First-principles data

AM05 predicts that orthorhombic SrPbO3 [Pnma, #62] has a volume of 15 Å³/atom. As measured, it has a volume of 14.54 Å³/atom (diffraction). HSE06+D3 gives MnAl2O4 spinel [Fd-3m, #227] (remark: D3 may have made this false) an isotropic shear modulus of 84.4 GPa, an isotropic Young's modulus of 223 GPa, an isotropic Poisson's ratio of 0.323, an elastic constant C11 of 284 GPa, an elastic constant C12 of 174 GPa and an elastic constant C13 of 174 GPa. Experimentally, it has a shear modulus of 88.7 GPa (single crystal, Brillouin scattering), a C11 of 271.3 GPa (single crystal, Brillouin scattering) and a C12 of 164.8 GPa (single crystal, Brillouin scattering). r²SCAN+D3 predicts that calcite-type ZnCO3 has an isotropic shear modulus of 60.1 GPa, an isotropic Young's modulus of 158 GPa, an isotropic Poisson's ratio of 0.313, an elastic constant C11 of 277 GPa, an elastic constant C12 of 123 GPa and an elastic constant C13 of 88.1 GPa. DFT-r2SCAN predicts that VMoO5 [P4/n] has a lattice constant a of 6.588 Å and a lattice constant c of 4.340 Å. In experiments on VMoO5 (P4/n), a = 6.608, c = 4.265 Å (diffraction). DFT (LDA) predicts that CoPdO2 delafossite has a volume of 10 Å³/atom. LAK gives monoclinic Zn2MoO4(SeO3) [P21, #4] a computed band gap of 4.2 eV. r²SCAN0 predicts that orthorhombic NaBaP3O9 [P212121, #19] (on the r2SCAN structure) has a computed band gap of 8.6 eV. PBE+D3 gives thenardite-type Cd2SiO4 a lattice constant a of 6.046 Å, a lattice constant b of 9.871 Å and a lattice constant c of 11.911 Å. Experiment gives it a = 6.011 Å (single crystal, single-crystal X-ray diffraction, on the paper's own axes). r²SCANh predicts that orthorhombic AgVO2(IO3)2 [Pccn, #56] (on the r2SCAN structure) has a computed least direct gap of 2.31 eV. an optimally tuned hybrid with spin-orbit coupling predicts that ZrNiSn half-Heusler (on the r2SCAN structure) has a computed least direct gap of 0.99 eV. Experiment gives it a smallest direct gap of 1.0 eV (half-Heusler, single crystal, optical reflectivity with Kramers-Kronig analysis). vdW-DF-cx gives alpha-NaVO3 a formation energy of -2.4 eV/atom. In the lab, it shows a formation enthalpy of -1145 kJ/mol (monoclinic, 298 K). revPBE+D3 predicts that ZnTe has a volume of 28 Å³/atom. In experiments on it, the volume is 28.22 Å³/atom (diffraction).